Simulation summary

When K2VF6 (C2/m) is calculated with r2SCAN+U, the volume is 14.2 Å³/atom.
We ran GGA-PBE on Li5AlSe4 (P21/m) and found that its volume is 19.6 Å³/atom.
When Mn2Au4ZnAl (P4/mmm) is calculated with GGA-PBE, the volume is 16.3 Å³/atom.
We ran r²SCAN on CsRh4Zn2As2 (P4/mmm) and found that its volume is 19.4 Å³/atom.
When ZrNTe (R-3m) is calculated with r²SCAN, the volume is 21.4 Å³/atom.
We ran r²SCAN on KAuF4 (C2/m) and found that its volume is 17.7 Å³/atom. As measured, KAuF4 (I4/mcm) has a volume of 17.01 Å³/atom (diffraction).
When LiCoFeO3 (C2/c) is calculated with r2SCAN+U, the volume is 9.2 Å³/atom.
When Ca(ClO2)2 (Ccce) is calculated with r²SCAN, the volume is 14.7 Å³/atom. In the lab, it shows a volume of 14.84 Å³/atom (293 K, diffraction).
When MgBeTe2 (I-42d) is calculated with HSEsol, the volume is 26.9 Å³/atom.
When TlMnSe2 (P-3m1) is calculated with r²SCAN, the volume is 24.1 Å³/atom.
We ran r2SCAN+U on MgMnSi2O6 (C2) and found that its volume is 10.7 Å³/atom.
We ran r²SCAN on Eu(OCN)2 (Fdd2) and found that its volume is 14.3 Å³/atom.
We ran r²SCAN on AgBaTeF (P4/nmm) and found that its volume is 25.1 Å³/atom.
When Na2Cr2SiO6 (C2) is calculated with GGA-PBE, the volume is 10.8 Å³/atom.
When CaCu2S2 (P-3m1) is calculated with r2SCAN+rVV10, the volume is 16.9 Å³/atom.
We ran GGA-PBE on Li5AlSi2 (Pmmn) and found that its volume is 16.3 Å³/atom.